DFT results

Task: estimate the r²SCAN+rVV10 result for the (11-2) surface plane of sylvanite (AuAgTe4).
Answer: surface energy 0.38 J/m2

Task: estimate the HSE06 hybrid DFT result for LaTaO4 (P2/c).
Answer: electronic permittivity 4.08, lowest optical vibration at Γ 103 cm⁻¹ and highest vibration at Γ, with the longitudinal shift 829 cm⁻¹
Measurements on LaTaO4 (monoclinic P21/c) find an electronic permittivity of 4.63 (ceramic, 300 K, infrared reflectivity fit).